Relaxed structures from a DFT study of interstitial Mn in As2Te3 (C2/m)

They can include metastable forms and reference structures, such as a clean host or a free molecule. Learned potentials proposed many of the starting structures, and made any amorphous part.

A periodic cell (As20MnTe30, charge +2, atomic moments summing to 4.5 μB), relaxed in r2SCAN+rVV10 with forces of up to 0.11 eV/Å left:
51
Lattice="-0.8559 0 9.9521 7.3066 -10.0542 0.0239 7.3066 10.0542 0.0239" pbc="T T T"
Te 5.333 -6.027 0.394
Te 5.434 -2.014 0.425
Te 5.425 1.971 0.43
Te 5.323 5.98 0.409
Te 12.885 -0.024 0.796
As 10.014 -4.203 1.432
As 10.027 4.164 1.426
As 2.888 -1.961 1.471
As 2.876 1.925 1.466
As 10.309 -0.027 1.621
Te 7.489 -8.091 2.756
Te 7.468 -4.098 2.769
Te 7.5 -0.011 2.797
Te 7.488 4.057 2.779
Te 7.498 8.041 2.759
Te 3.655 -4.067 3.432
Te 10.938 -2.1 3.399
Te 3.68 -0.019 3.412
Te 10.962 2.033 3.399
Te 3.635 4.024 3.428
As 8.449 -6.087 4.266
As 8.469 -2.004 4.317
As 1.202 -0.02 4.255
As 8.495 1.964 4.328
As 8.469 6.045 4.274
As 12.143 -0.012 5.27
As 5.317 -5.985 5.766
As 5.347 5.935 5.784
As 5.444 -2.059 5.853
As 5.457 2.022 5.866
Te 9.659 -0.031 6.372
Te 10.145 -4.1 6.617
Te 2.921 -2.03 6.588
Te 2.93 1.987 6.591
Te 10.12 4.051 6.618
Te 6.265 -8.246 6.849
Te 6.281 8.193 6.856
Te 6.381 -4.064 7.36
Te 6.387 -0.026 7.36
Te 6.394 4.014 7.39
Mn 11.788 -0.038 8.12
As 10.666 -2.401 8.637
As 3.639 -0.022 8.585
As 10.672 2.349 8.627
As 3.636 -3.924 8.657
As 3.63 3.886 8.661
Te 8.373 -6.188 9.614
Te 1.109 -0.028 9.629
Te 8.381 6.137 9.626
Te 8.274 -2.091 9.692
Te 8.283 2.046 9.7

A periodic cell (As20MnTe30, charge +1, atomic moments summing to 3.8 μB), relaxed in r2SCAN+rVV10:
51
Lattice="-0.8559 0 9.9521 7.3066 -10.0542 0.0239 7.3066 10.0542 0.0239" pbc="T T T"
Te 5.362 -2.052 0.342
Te 5.224 -6.065 0.37
Te 12.752 -0.096 0.392
Te 5.46 2.036 0.363
Te 5.383 6.031 0.404
As 9.958 3.914 1.087
As 10.13 -3.991 1.371
As 2.868 -1.893 1.475
As 2.891 2.144 1.492
As 10.317 -0.058 1.623
Te 7.424 -4.043 2.72
Te 7.476 -0.061 2.678
Te 7.624 -8.034 2.759
Te 7.104 4.01 2.958
Te 7.583 8.113 3.04
Te 3.834 -0.002 3.348
Te 11.505 1.817 3.357
Te 3.767 -4.06 3.495
Te 10.909 -2.082 3.475
Te 3.649 4.016 3.464
Mn 9.666 3.601 3.736
As 8.375 -2.037 4.223
As 8.447 -5.986 4.275
As 1.375 0.108 4.336
As 7.836 1.974 4.365
As 8.773 6.398 4.716
As 5.182 -6.061 5.744
As 5.013 -2.062 5.66
As 12.509 0.028 5.664
As 5.172 1.999 5.776
As 5.375 6.008 5.828
Te 10.157 -4.052 6.594
Te 2.486 -1.973 6.625
Te 10.064 -0.057 6.639
Te 9.977 3.885 6.59
Te 2.684 2.003 6.71
Te 6.221 -8.092 7.196
Te 6.11 -4.006 7.193
Te 6.127 -0.113 7.154
Te 6.288 3.946 7.302
Te 6.282 8.045 7.281
As 3.536 -4.012 8.628
As 10.891 -2.022 8.581
As 10.883 1.818 8.555
As 3.611 4.081 8.588
As 3.565 0.203 8.682
Te 8.372 -2.033 9.649
Te 8.339 1.807 9.572
Te 8.367 -6.034 9.662
Te 1.028 0.017 9.717
Te 8.273 6.024 9.677

A periodic cell (As20MnTe30, atomic moments summing to 4.4 μB), relaxed in r2SCAN+rVV10:
51
Lattice="-0.8559 0 9.9521 7.3066 -10.0542 0.0239 7.3066 10.0542 0.0239" pbc="T T T"
Te 5.341 1.964 0.3
Te 5.351 -6.038 0.413
Te 5.313 -2.041 0.354
Te 12.673 -0.034 0.423
Te 5.305 5.97 0.357
As 10.074 0.017 1.239
As 10.079 4.033 1.299
As 10.083 -4.101 1.358
As 2.825 1.957 1.384
As 2.885 -2.108 1.464
Te 7.389 -0.05 2.662
Te 7.39 4.004 2.691
Te 7.529 -8.063 2.819
Te 7.397 -4.057 2.797
Te 7.388 8.049 2.964
Te 10.833 -2.027 3.247
Te 10.86 1.988 3.177
Te 3.694 -0.037 3.34
Te 3.659 4.053 3.327
Te 3.577 -4.121 3.373
As 8.427 1.962 4.131
As 8.377 -2.003 4.201
As 8.529 -6.037 4.283
As 1.286 0.05 4.343
As 8.413 5.928 4.269
Mn 12.722 -1.355 5.05
As 12.612 1.173 5.331
As 5.226 1.93 5.714
As 5.282 -2.042 5.771
As 5.298 5.917 5.805
As 5.583 -6.142 5.948
Te 10.475 0.029 6.412
Te 2.727 1.977 6.538
Te 10.329 3.958 6.54
Te 10.105 -4.017 6.602
Te 2.777 -2.094 6.56
Te 6.236 -0.034 7.226
Te 6.236 3.855 7.255
Te 6.377 7.806 7.329
Te 6.342 -3.894 7.379
Te 6.533 -8.016 7.572
As 3.59 -4.089 8.512
As 3.523 3.978 8.542
As 10.976 -2.055 8.568
As 3.504 -0.057 8.558
As 11.006 1.973 8.577
Te 8.389 2.006 9.432
Te 8.336 -2.028 9.496
Te 8.284 -6.069 9.614
Te 1.009 -0.064 9.643
Te 8.331 5.992 9.556

A periodic cell (As20MnTe30, charge -1, atomic moments summing to 3.8 μB), relaxed in r2SCAN+rVV10 with forces of up to 0.10 eV/Å left:
51
Lattice="-0.8559 0 9.9521 7.3066 -10.0542 0.0239 7.3066 10.0542 0.0239" pbc="T T T"
Te 12.753 0.039 0.376
Te 5.517 -5.976 0.455
Te 5.357 2.103 0.526
Te 5.366 6.086 0.468
Te 5.444 -1.917 0.564
As 2.829 -1.974 1.405
As 10.248 0.072 1.419
As 2.724 2.07 1.452
As 10.273 4.096 1.468
As 10.012 -3.984 1.569
Te 7.271 8.007 2.421
Te 7.287 -7.968 2.638
Te 7.438 3.953 2.569
Te 7.373 -3.744 2.715
Te 7.471 0.167 2.702
Te 3.475 4.043 3.436
Te 3.493 -3.916 3.451
Te 10.901 -1.951 3.461
Te 10.999 2.118 3.465
Te 3.296 0.013 3.572
As 8.235 6.143 4.033
As 8.364 -1.855 4.195
As 8.464 2.109 4.197
As 8.305 -6.237 4.291
As 1.171 -1.159 4.661
Mn 1.15 1.355 4.907
As 5.479 -5.883 5.722
As 12.567 -0.06 5.675
As 5.353 2.075 5.829
As 5.281 6.051 5.753
As 5.396 -1.875 5.871
Te 10.132 -4.003 6.645
Te 10.322 4.163 6.625
Te 10.161 0.072 6.655
Te 2.971 -1.958 6.82
Te 2.892 2.048 6.778
Te 6.461 -8.077 7.024
Te 6.3 8.049 7.214
Te 6.467 -3.934 7.291
Te 6.359 4.095 7.264
Te 6.39 0.146 7.351
As 10.972 2.089 8.486
As 3.782 -4.006 8.692
As 10.92 -2.002 8.65
As 3.682 0.045 8.74
As 3.608 4.173 8.692
Te 1.099 0.052 9.544
Te 8.539 2.122 9.597
Te 8.507 6.062 9.563
Te 8.373 -5.945 9.66
Te 8.402 -1.889 9.658

A periodic cell (As20MnTe30, charge -1), relaxed in r2SCAN+rVV10 with forces of up to 0.16 eV/Å left:
51
Lattice="-0.8559 0 9.9521 7.3066 -10.0542 0.0239 7.3066 10.0542 0.0239" pbc="T T T"
Te 5.564 -5.987 0.408
Te 12.738 0.024 0.43
Te 5.431 -1.86 0.515
Te 5.34 2.094 0.519
Te 5.348 6.095 0.509
As 2.811 -2.001 1.327
As 10.225 0.018 1.458
As 2.681 2.046 1.523
As 10.379 4.099 1.462
As 9.888 -4.009 1.62
Te 7.529 3.983 2.536
Te 7.278 7.957 2.461
Te 7.456 0.23 2.682
Te 7.361 -8.071 2.801
Te 7.358 -3.793 2.759
Te 3.552 -3.853 3.408
Te 3.544 4.083 3.355
Te 10.782 -1.944 3.48
Te 11.045 2.113 3.455
Te 3.282 0.187 3.712
As 8.291 6.048 4.013
As 8.258 -1.834 4.194
As 8.522 2.118 4.206
As 8.455 -6.41 4.452
As 1.017 -0.877 4.59
Mn 1.196 1.351 5.091
As 5.582 -5.818 5.691
As 12.487 -0.136 5.673
As 5.355 2.068 5.693
As 5.253 6.044 5.78
As 5.409 -1.877 5.856
Te 10.416 4.148 6.607
Te 6.647 -8.213 6.749
Te 10.096 -4.007 6.673
Te 2.978 -1.982 6.743
Te 10.091 0.048 6.657
Te 2.873 2.147 6.695
Te 6.331 4.063 7.212
Te 6.492 -3.927 7.311
Te 6.37 0.174 7.27
Te 6.242 8.041 7.261
As 10.954 2.054 8.497
As 3.808 -4.018 8.59
As 10.889 -2.015 8.702
As 3.637 0.041 8.742
As 3.58 4.169 8.779
Te 1.058 0.081 9.568
Te 8.56 2.157 9.591
Te 8.54 6.066 9.562
Te 8.304 -5.955 9.688
Te 8.349 -1.854 9.662

A periodic cell (As20MnTe30, charge -1, atomic moments summing to 2.5 μB), relaxed in r2SCAN+rVV10 with forces of up to 0.13 eV/Å left:
51
Lattice="-0.8559 0 9.9521 7.3066 -10.0542 0.0239 7.3066 10.0542 0.0239" pbc="T T T"
Te 12.773 0.02 0.408
Te 5.551 -5.982 0.469
Te 5.316 2.138 0.509
Te 5.351 6.062 0.472
Te 5.407 -1.89 0.58
As 2.765 -2.029 1.304
As 10.27 0.069 1.442
As 2.686 2.129 1.425
As 10.345 4.06 1.52
As 9.958 -3.942 1.569
Te 7.236 7.928 2.423
Te 7.445 3.953 2.579
Te 7.267 -7.956 2.657
Te 7.353 -3.753 2.712
Te 7.437 0.206 2.659
Te 3.473 4.07 3.411
Te 3.497 -3.905 3.458
Te 10.826 -1.944 3.478
Te 10.993 2.108 3.495
Te 3.191 0.101 3.657
As 8.239 6.065 4.035
As 8.288 -1.825 4.173
As 8.449 2.1 4.212
As 8.323 -6.261 4.318
As 1.125 -1.152 4.641
Mn 1.153 1.359 4.923
As 5.636 -5.794 5.739
As 12.599 -0.178 5.692
As 5.341 2.083 5.811
As 5.31 6.036 5.774
As 5.402 -1.829 5.884
Te 10.143 -3.985 6.634
Te 10.43 4.167 6.615
Te 10.18 0.061 6.663
Te 2.969 -1.988 6.816
Te 2.882 2.067 6.775
Te 6.541 -8.182 6.886
Te 6.516 -3.853 7.303
Te 6.346 4.081 7.262
Te 6.322 8.011 7.262
Te 6.377 0.167 7.35
As 10.996 2.076 8.459
As 3.568 4.196 8.646
As 3.823 -4.03 8.677
As 10.944 -2.015 8.693
As 3.673 0.044 8.751
Te 8.325 -5.917 9.635
Te 1.079 0.066 9.557
Te 8.594 2.129 9.579
Te 8.525 6.024 9.56
Te 8.4 -1.861 9.666

A periodic cell (As20MnTe30, charge +1, atomic moments summing to 3.8 μB), relaxed in r2SCAN+rVV10:
51
Lattice="-0.8559 0 9.9521 7.3066 -10.0542 0.0239 7.3066 10.0542 0.0239" pbc="T T T"
Te 5.499 -5.976 0.446
Te 12.776 0.046 0.422
Te 5.406 -1.949 0.531
Te 5.366 2.081 0.521
Te 5.458 6.105 0.461
As 2.786 -2.009 1.361
As 2.723 2.141 1.405
As 10.189 -3.94 1.464
As 10.273 0.038 1.456
As 10.289 4.061 1.51
Te 7.296 7.927 2.51
Te 7.321 -7.818 2.635
Te 7.419 -3.802 2.631
Te 7.454 3.921 2.595
Te 7.47 0.095 2.693
Te 3.548 4.086 3.407
Te 3.515 -3.954 3.457
Te 10.916 -1.963 3.505
Te 10.979 2.091 3.486
Te 3.281 0.128 3.637
As 8.334 -5.874 4.128
As 8.261 5.989 4.063
As 8.392 -1.9 4.219
As 8.457 2.047 4.221
As 1.204 -1.025 4.664
Mn 1.149 1.487 4.898
As 5.357 -5.918 5.691
As 12.494 -0.082 5.652
As 5.411 2.064 5.829
As 5.317 6.048 5.784
As 5.28 -1.91 5.853
Te 10.155 -4.008 6.679
Te 10.102 0.05 6.686
Te 10.222 4.11 6.674
Te 2.857 -1.992 6.822
Te 2.959 2.129 6.766
Te 6.451 -8.08 6.921
Te 6.364 -3.958 7.249
Te 6.279 8.08 7.227
Te 6.361 0.07 7.339
Te 6.385 4.085 7.303
As 10.955 -1.967 8.64
As 10.943 2.048 8.551
As 3.738 -4.056 8.663
As 3.671 4.156 8.651
As 3.676 0.048 8.763
Te 8.413 -5.901 9.606
Te 1.078 0.072 9.604
Te 8.519 2.053 9.632
Te 8.463 6.05 9.626
Te 8.423 -1.918 9.681

A periodic cell (As20MnTe30, atomic moments summing to 4.4 μB), relaxed in r2SCAN+rVV10 with forces of up to 0.10 eV/Å left:
51
Lattice="-0.8559 0 9.9521 7.3066 -10.0542 0.0239 7.3066 10.0542 0.0239" pbc="T T T"
Te 12.765 0.066 0.393
Te 5.468 6.093 0.419
Te 5.461 -5.978 0.464
Te 5.399 2.071 0.517
Te 5.382 -1.947 0.557
As 2.778 -1.958 1.437
As 2.779 2.105 1.421
As 10.225 -3.95 1.465
As 10.272 0.067 1.458
As 10.217 4.102 1.503
Te 7.243 8.015 2.439
Te 7.325 -7.831 2.634
Te 7.439 -3.819 2.649
Te 7.418 3.916 2.62
Te 7.481 0.076 2.726
Te 3.572 4.051 3.414
Te 3.461 -3.943 3.476
Te 10.961 -1.976 3.482
Te 10.984 2.097 3.478
Te 3.271 0.015 3.609
As 8.351 -5.898 4.122
As 8.198 6.142 4.054
As 8.437 -1.92 4.217
As 8.46 2.049 4.221
As 1.143 -1.139 4.673
Mn 1.08 1.4 4.915
As 5.376 -5.908 5.731
As 12.553 -0.029 5.689
As 5.298 6.063 5.748
As 5.316 -1.918 5.846
As 5.391 2.044 5.792
Te 10.226 4.13 6.649
Te 10.154 -4.016 6.673
Te 10.143 0.053 6.668
Te 2.937 2.073 6.745
Te 2.905 -1.973 6.842
Te 6.421 -8.034 7.045
Te 6.39 4.073 7.232
Te 6.289 8.072 7.223
Te 6.383 -3.967 7.285
Te 6.372 0.092 7.313
As 10.925 2.114 8.542
As 10.95 -1.94 8.612
As 3.686 4.144 8.637
As 3.72 -4.013 8.703
As 3.687 0.028 8.735
Te 8.459 -5.938 9.626
Te 1.11 0.053 9.586
Te 8.447 6.059 9.601
Te 8.43 -1.924 9.677
Te 8.499 2.062 9.654

A periodic cell (As20MnTe30, charge +2, atomic moments summing to 4.4 μB), relaxed in r2SCAN+rVV10:
51
Lattice="-0.8559 0 9.9521 7.3066 -10.0542 0.0239 7.3066 10.0542 0.0239" pbc="T T T"
Te 5.35 -2.006 0.324
Te 5.244 -6.05 0.387
Te 5.364 2.055 0.419
Te 12.67 -0.121 0.494
Te 5.418 5.968 0.453
As 9.96 3.898 1.191
As 10.183 -4.078 1.43
As 2.855 -1.812 1.431
As 10.098 -0.207 1.419
As 2.793 2.122 1.395
Te 7.315 -0.223 2.546
Te 7.382 -4.089 2.61
Te 7.353 -8.004 2.673
Te 7.193 3.801 2.945
Te 7.541 8.085 2.976
Te 3.636 0.087 3.35
Te 10.821 -2.086 3.437
Te 3.498 3.994 3.439
Te 3.997 -3.81 3.45
Te 10.79 1.765 3.533
Mn 9.671 4.186 3.895
As 8.285 -6.036 4.205
As 8.287 -2.117 4.152
As 1.144 0.179 4.221
As 8.164 1.693 4.184
As 8.925 6.564 4.665
As 5.174 -2.035 5.747
As 5.261 -6.09 5.816
As 5.341 1.985 5.823
As 5.466 6 5.803
As 12.676 -0.025 5.867
Te 10.261 -4.033 6.577
Te 2.634 -1.931 6.627
Te 2.835 2.032 6.598
Te 10.063 3.919 6.649
Te 10.187 -0.084 6.698
Te 6.186 -4.018 7.25
Te 6.209 -0.06 7.315
Te 6.37 3.983 7.327
Te 6.285 -8.069 7.361
Te 6.358 8.013 7.362
As 3.615 4.073 8.542
As 3.501 -4.042 8.618
As 10.923 -2.087 8.575
As 3.605 0.19 8.659
As 10.937 1.811 8.668
Te 8.372 -6.002 9.564
Te 8.372 -2.118 9.565
Te 1.027 0.023 9.626
Te 8.335 1.856 9.577
Te 8.267 6.001 9.692

A periodic cell (As20MnTe30, charge +2, atomic moments summing to 4.5 μB), relaxed in r2SCAN+rVV10:
51
Lattice="-0.8559 0 9.9521 7.3066 -10.0542 0.0239 7.3066 10.0542 0.0239" pbc="T T T"
Te 5.371 -6.111 0.418
Te 12.675 -0.011 0.431
Te 5.375 6.087 0.42
Te 5.388 -2.067 0.457
Te 5.392 2.036 0.458
As 10.129 3.98 1.45
As 10.135 -4.012 1.456
As 2.866 -2.167 1.501
As 10.166 -0.02 1.512
As 2.867 2.138 1.495
Te 7.442 -4.021 2.747
Te 7.431 -0.014 2.734
Te 7.439 3.988 2.748
Te 7.462 -8.018 2.806
Te 7.458 7.997 2.804
Te 3.632 -4.078 3.388
Te 3.722 -0.013 3.414
Te 3.636 4.051 3.387
Te 10.904 -2.026 3.457
Te 10.906 2 3.453
As 8.406 -2.009 4.241
As 1.237 -0.013 4.161
As 8.411 1.978 4.242
As 8.451 -6.003 4.277
As 8.445 5.973 4.274
As 5.382 -6.021 5.785
As 5.327 -1.956 5.814
As 12.461 -0.011 5.769
As 5.342 1.939 5.823
As 5.392 5.995 5.797
Te 2.818 2.158 6.545
Te 10.202 -4.031 6.601
Te 2.808 -2.175 6.552
Te 10.197 4.007 6.598
Te 10.018 -0.011 6.664
Mn 1.173 -0.004 6.866
Te 6.267 -8.121 7.277
Te 6.329 -4.003 7.283
Te 6.336 3.978 7.3
Te 6.271 8.1 7.279
Te 6.315 -0.016 7.352
As 3.61 -4.156 8.624
As 10.813 -1.975 8.629
As 10.812 1.945 8.632
As 3.616 4.123 8.631
As 3.657 -0.017 8.863
Te 8.382 -6.003 9.647
Te 8.324 -2.017 9.646
Te 8.321 1.981 9.646
Te 8.379 5.979 9.646
Te 1.034 -0.013 9.672

A periodic cell (As20MnTe30, charge +2, atomic moments summing to 4.5 μB), relaxed in r2SCAN+rVV10 with forces of up to 0.11 eV/Å left:
51
Lattice="-0.8559 0 9.9521 7.3066 -10.0542 0.0239 7.3066 10.0542 0.0239" pbc="T T T"
Te 5.432 -5.994 0.445
Te 5.446 -2.011 0.426
Te 12.637 0.072 0.444
Te 5.336 2.011 0.383
Te 5.588 6.083 0.763
As 10.024 0.177 1.438
As 2.722 1.846 1.392
As 2.898 -2.088 1.474
As 10.183 4.099 1.487
As 10.326 -3.975 1.625
Te 7.462 0.076 2.741
Te 7.465 4.06 2.723
Te 7.515 -8.081 2.804
Te 7.514 -4.009 2.812
Te 7.502 8.054 2.757
Te 3.663 -4.017 3.426
Te 10.939 -1.912 3.399
Te 3.685 0.036 3.422
Te 3.688 4.013 3.379
Te 10.922 2.018 3.463
As 8.421 2.062 4.25
As 8.527 -5.982 4.349
As 8.465 -2.004 4.311
As 1.196 -0.021 4.26
As 8.48 6.045 4.259
As 4.831 6.007 5.229
As 12.713 0.096 5.837
As 5.29 1.951 5.754
As 5.52 -6.053 5.893
As 5.451 -1.968 5.856
Te 9.656 -3.983 6.37
Te 2.927 -1.998 6.593
Te 10.189 0.087 6.61
Te 2.795 1.979 6.597
Te 10.285 4.046 6.592
Te 6.252 4.216 6.829
Te 6.306 7.89 6.873
Te 6.446 -8.039 7.439
Te 6.415 -3.99 7.377
Te 6.377 0.046 7.351
Mn 4.478 6.07 8.088
As 3.654 -4.023 8.586
As 10.695 -1.609 8.64
As 3.35 3.681 8.604
As 3.64 -0.112 8.656
As 10.955 2.151 8.68
Te 1.076 -0.116 9.607
Te 8.392 2.165 9.598
Te 8.422 6.044 9.641
Te 8.279 -6.064 9.718
Te 8.298 -1.927 9.684

A periodic cell (As20MnTe30, charge +1, atomic moments summing to 3.8 μB), relaxed in r2SCAN+rVV10 with forces of up to 0.10 eV/Å left:
51
Lattice="-0.8559 0 9.9521 7.3066 -10.0542 0.0239 7.3066 10.0542 0.0239" pbc="T T T"
Te 5.427 -5.985 0.441
Te 5.442 -2.038 0.416
Te 12.751 0.058 0.378
Te 5.402 1.987 0.406
Te 5.339 6.074 0.361
As 10.089 -3.992 1.102
As 2.915 -2.066 1.4
As 10.214 0.196 1.389
As 2.873 1.898 1.424
As 10.198 4.097 1.417
Te 7.381 -8.249 2.622
Te 7.498 0.026 2.64
Te 7.327 4.071 2.612
Te 7.415 8.006 2.651
Te 7.111 -4.29 2.979
Te 3.614 -0.009 3.389
Te 10.86 2.086 3.409
Te 3.52 -4.029 3.482
Te 11.231 -1.703 3.518
Te 3.505 3.922 3.52
Mn 9.55 -3.716 3.67
As 8.322 2.105 4.108
As 8.216 -6.323 4.238
As 1.094 -0.098 4.154
As 8.302 6.009 4.186
As 8.765 -1.473 4.425
As 5.43 -6.026 5.842
As 5.444 -1.982 5.769
As 5.317 2.014 5.785
As 5.312 6.046 5.772
As 12.643 0.039 5.863
Te 10.116 -3.984 6.55
Te 2.951 -2 6.567
Te 10.228 4.035 6.607
Te 10.177 0.129 6.727
Te 2.838 1.99 6.676
Te 6.403 -3.983 7.284
Te 6.35 0.033 7.302
Te 6.268 4.032 7.289
Te 6.307 8.047 7.279
Te 6.35 -7.997 7.405
As 3.68 -4.004 8.553
As 10.934 -1.896 8.553
As 3.632 -0.044 8.555
As 10.98 2.108 8.605
As 3.615 3.926 8.561
Te 8.363 -6.067 9.606
Te 8.381 -1.93 9.556
Te 1.099 -0.054 9.588
Te 8.415 2.083 9.589
Te 8.446 6.068 9.582

A periodic cell (As20MnTe30, charge +1, atomic moments summing to 3.8 μB), relaxed in r2SCAN+rVV10 with forces of up to 0.15 eV/Å left:
51
Lattice="-0.8559 0 9.9521 7.3066 -10.0542 0.0239 7.3066 10.0542 0.0239" pbc="T T T"
Te 5.556 -6.121 0.226
Te 12.73 -0.167 0.26
Te 5.444 -1.951 0.357
Te 5.331 2.065 0.445
Te 5.283 5.952 0.451
As 10.227 -0.109 1.247
As 2.892 -1.906 1.308
As 10.376 3.902 1.299
As 10.048 -4.066 1.433
As 2.774 2.05 1.51
Te 7.416 -8.576 2.566
Te 7.261 -3.85 2.606
Te 7.517 0.17 2.69
Te 7.649 3.974 2.839
Te 7.594 7.835 2.825
Te 10.836 -2.085 3.342
Te 11.183 1.849 3.324
Te 3.879 -3.976 3.444
Te 3.725 -0.001 3.35
Te 3.259 3.965 3.458
As 8.336 -1.897 4.109
As 1.258 -0.224 4.256
As 8.697 2.013 4.291
As 8.659 5.922 4.33
As 8.163 -5.542 4.385
Mn 6.25 -7.241 4.467
As 4.85 -5.423 5.452
As 5.269 -1.797 5.747
As 12.725 -0.297 5.747
As 5.344 2.04 5.776
As 5.304 5.898 5.776
Te 10.207 -0.133 6.545
Te 10.101 -4.106 6.585
Te 2.81 -1.975 6.646
Te 2.833 1.982 6.57
Te 9.957 3.991 6.659
Te 6.432 -8.282 7.014
Te 6.307 -3.889 7.068
Te 6.329 0.099 7.311
Te 6.287 3.989 7.342
Te 6.316 7.82 7.316
As 11.086 1.891 8.366
As 10.893 -2.148 8.53
As 3.57 0.14 8.543
As 3.717 -3.939 8.646
As 3.508 3.987 8.642
Te 8.341 -2.08 9.504
Te 1.044 -0.076 9.534
Te 8.552 2.006 9.528
Te 8.282 -6.118 9.606
Te 8.506 5.974 9.67

A periodic cell (As40MnTe60, charge +1, atomic moments summing to 3.8 μB), relaxed in r2SCAN+rVV10:
101
Lattice="-14.6132 0 -0.0479 -6.4507 10.0542 -9.9761 -6.4507 -10.0542 -9.9761" pbc="T T T"
Te -14.792 0.051 -19.689
As -17.325 0.141 -18.611
Te -19.951 0.068 -17.205
Te -12.679 -1.993 -17.113
Te -12.665 2.026 -17.065
Te -23.763 0.011 -16.629
Te -16.47 2.062 -16.649
Te -16.269 -1.724 -16.505
As -18.939 2.093 -15.684
As -11.684 -4.009 -15.58
As -11.605 0.001 -15.589
As -18.736 -1.578 -15.492
As -11.563 4.044 -15.545
As -22.407 -2.048 -14.428
As -22.418 1.98 -14.421
As -15.071 -4.017 -14.292
As -15.047 4.021 -14.264
As -15.065 0.034 -14.241
Te -17.567 -4.014 -13.393
Te -10.274 -6.022 -13.324
Te -10.229 -2 -13.331
Te -10.234 2.011 -13.314
Te -17.512 4.026 -13.317
Te -10.251 6.037 -13.345
Te -17.512 0.11 -13.237
Te -21.346 -4.039 -12.899
Te -21.319 -0.03 -12.921
Te -21.36 4.013 -12.906
Te -14.051 -6.055 -12.827
Te -14.027 -2.01 -12.785
Te -14.007 6.044 -12.781
Te -13.985 2.07 -12.707
As -9.303 8.11 -11.454
As -9.309 -8.002 -11.433
As -16.659 -6.087 -11.389
As -9.333 -4.031 -11.423
As -16.666 -1.992 -11.383
As -9.295 -0.059 -11.419
As -16.626 2.017 -11.358
As -9.299 3.962 -11.445
As -16.63 6.016 -11.372
Te -11.865 -8.012 -10.353
Te -11.885 3.993 -10.357
Te -11.887 8.104 -10.384
Te -19.198 -6.038 -10.312
Te -11.88 -4.011 -10.337
Te -19.198 -2.009 -10.316
Te -11.843 -0.023 -10.34
Te -19.191 2.016 -10.325
Te -19.182 6.046 -10.32
Te -15.685 -8.037 -9.675
Te -8.363 -6.014 -9.672
Te -15.697 -4.025 -9.689
Te -8.354 -2.032 -9.665
Te -15.691 -0.023 -9.66
Te -8.362 2 -9.668
Te -8.412 6.057 -9.664
Te -15.694 4.047 -9.612
Te -15.659 8.033 -9.634
As -10.97 6.059 -8.89
As -18.243 -8.047 -8.589
As -10.89 -5.98 -8.606
As -18.227 -4.018 -8.602
As -10.879 -2.05 -8.594
As -18.251 0.021 -8.588
As -10.882 1.923 -8.609
As -18.23 4.04 -8.603
As -18.199 8.046 -8.594
Te -13.538 -5.983 -7.189
Te -13.524 -2.077 -7.166
Te -13.568 1.792 -7.247
Te -6.211 -4.014 -7.069
Te -6.226 0.008 -7.1
Te -6.285 4.033 -7.118
Te -13.877 5.709 -7.067
Te -17.298 -6.028 -6.656
Te -9.993 -4.038 -6.657
Te -17.308 -2.007 -6.654
Te -10.003 -0.039 -6.653
Te -17.341 2.019 -6.657
Te -17.389 6.03 -6.603
Te -10.08 3.922 -6.536
Mn -11.465 6.267 -6.302
As -12.464 -0.1 -5.667
As -12.677 3.756 -5.672
As -12.442 -4.036 -5.641
As -5.125 -2.003 -5.576
As -5.183 2.044 -5.618
As -15.997 -4.032 -4.469
As -15.981 0.009 -4.453
As -8.701 2.003 -4.369
As -16.005 4.027 -4.432
As -8.627 -2.029 -4.34
Te -11.076 -2.027 -3.354
Te -3.795 0.014 -3.348
Te -11.115 1.964 -3.313
Te -14.912 -2.006 -2.94
Te -7.576 -0.005 -2.858
Te -14.905 2.021 -2.931
As -10.183 -0.026 -1.424
Te -12.728 -0.012 -0.343

A periodic cell (As20MnTe30, atomic moments summing to 4.4 μB), relaxed in r2SCAN+rVV10:
51
Lattice="-0.8559 0 9.9521 7.3066 -10.0542 0.0239 7.3066 10.0542 0.0239" pbc="T T T"
Te 5.415 -5.991 0.351
Te 12.739 0.03 0.422
Te 5.413 -1.983 0.457
Te 5.365 6.054 0.507
Te 5.337 2.037 0.554
As 10.047 -3.961 1.439
As 2.728 2.04 1.426
As 10.23 4.063 1.449
As 2.858 -1.959 1.475
As 10.199 0.035 1.459
Te 7.194 -8.098 2.429
Te 7.29 -3.829 2.628
Te 7.371 7.907 2.614
Te 7.427 0.175 2.669
Te 7.456 4.057 2.736
Te 3.636 -3.956 3.444
Te 10.865 -2.016 3.427
Te 3.416 0.053 3.461
Te 10.948 2.017 3.47
Te 3.231 4.003 3.588
As 0.844 0.086 4.019
As 8.341 -1.909 4.125
As 8.432 2.075 4.229
As 8.421 6.044 4.217
As 8.409 -7.2 4.685
Mn 8.345 -4.662 4.933
As 5.188 -6.089 5.647
As 5.334 -1.909 5.724
As 12.551 0 5.755
As 5.359 6.026 5.787
As 5.299 2.068 5.854
Te 2.875 -1.925 6.616
Te 10.103 -0.031 6.667
Te 10.091 4.045 6.663
Te 10.206 -3.996 6.757
Te 2.878 2.02 6.822
Te 6.37 -4.035 7.031
Te 6.236 -8.04 7.203
Te 6.345 8.062 7.217
Te 6.346 0.018 7.299
Te 6.342 4.081 7.324
As 3.572 -3.937 8.517
As 10.904 2.054 8.601
As 10.952 -1.927 8.651
As 3.664 -0.02 8.698
As 3.651 4.012 8.731
Te 8.375 -6.003 9.594
Te 8.421 -1.945 9.619
Te 1.088 -0.006 9.566
Te 8.451 6.05 9.647
Te 8.388 2.064 9.68
